Computed values

formula & space group & system & measured & theory & theoretical bandgap [eV] \\
\hline
beta-GaSe & P63/mmc, No. 194 & free-standing 2D crystal, 2L & GaSe (P63/mmc): optical gap 3.3 eV (nanostructure, 1 layer, cathodoluminescence) & HSE06@PBE & 2.26 \\
baddeleyite-type TiO2 & P21/c & (001) surface, 10.0 Å film & bulk TiO2 (phase not stated): band gap 3.1 eV (approximate) & HSE06+D3(BJ)-ATM & 4.32 \\